AlPO4 (Cmcm): calculated and measured properties

Bulk modulus. Calculations give 124.1 GPa with SevenNet-l3i5+D3(BJ) (machine-learned potential), 130 GPa with HSE06, 127.1 GPa with PBEsol, 140 GPa with r2SCAN+rVV10, 120.3 GPa with PET-OMAD-S (machine-learned potential) and 135 GPa with r²SCAN. In the lab it is 118 GPa.